SG4 predicts that AgZn2GaTe4 (I-42m, #121) has a Debye temperature from elastic constants of 200.4 K. PBEsol predicts that MgLaAg2Al (I-4m2, #119) (constrained to the MgLaCu2Al lattice) has an electronic DOS in a window of about ±0.2 eV centered on the Fermi energy of 0.797 states/eV per atom. HSE06 predicts that TaMo2WN4 (Amm2, #38) has a K_0 of 388 GPa. rVV10 gives RhScBr6 (C2, #5) (constrained to the RhAlBr6 lattice) (remark: without LO-TO splitting) a top zone-centre optical mode of 262 1/cm. r2SCAN gives tungsten mononitride (Pm-3m, #221) ((001) in-plane biaxial strain of +2%, no out-of-plane cell relaxation) a bulk resistivity × MFP, c direction of 12.24 10⁻¹⁶ Ω m², a strain energy per atom of 26.06 meV/atom and a mean in-plane normal stress in the tension-positive convention of 17.21 GPa. HISS+SOC predicts that BeCd4S5 (I-4, #82) has a calculated smallest valence-to-conduction band gap at the same k-point of 3.049 eV. PBEsol gives Ca6SnSe2S6 (Fm-3m, #225) a K_0 of 50 GPa. BLYP gives Mo2CrMn3 (R-3m) (+1% biaxial strain in the (0001) plane) an average volume per atom of 13 A^3/atom. SevenNet-0 (machine-learned potential) predicts that SrSnS3 (R-3c, #167) has a lowest ω_opt(Γ) (< 0 if imaginary) of -71.82 1/cm. HSE06 predicts that Ni4NbWAl6 (C2/m) has a lowest ω_opt(Γ) (< 0 if imaginary) of 62.36 1/cm. PBEsol gives TiAu5 (P-62m, #189) (constrained to the ScAu5 lattice) an electron-phonon resistivity at 300 K of 31 micro-ohm cm. vdW-DF-cx gives NbNi2 (Immm, #71) an electronic DOS in a window of about ±0.2 eV centered on the Fermi energy of 0.727 states/eV per atom and a mean Fermi velocity ⟨v_F⟩ of 3.923 10⁵ m/s. MACE-MPA-0 (machine-learned potential) predicts that yttrium orthoaluminate (P3m1, #156) (-3% (0001) biaxial strain) has an average volume per atom of 13 A^3/atom. As measured, unstrained YAlO3 (P63/mmc) has a volume of 12.34 Å³/atom (diffraction). MACE-MPA-0 (machine-learned potential) predicts that ScPdNiIn (F-43m, #216) has a polycrystalline longitudinal sound velocity of 4.396 km/s, a polycrystalline transverse sound velocity of 2.124 km/s and a Debye temperature from elastic constants of 277.6 K. r2SCAN predicts that zinc aluminum selenide (P-42m, #111) has an average volume per atom of 24 A^3/atom. In experiments on ZnAl2Se4 (I-4), the volume is 23.58 Å³/atom (diffraction). HSE06 gives TiNb2Si2 (P4/mbm) an elastic constant C33 of 341.4 GPa, an elastic constant C44 of 155.0 GPa, a VRH Poisson's ratio of 0.216, a polycrystalline longitudinal sound velocity of 7.843 km/s, a polycrystalline transverse sound velocity of 4.718 km/s and a Debye temperature from elastic constants of 625.2 K.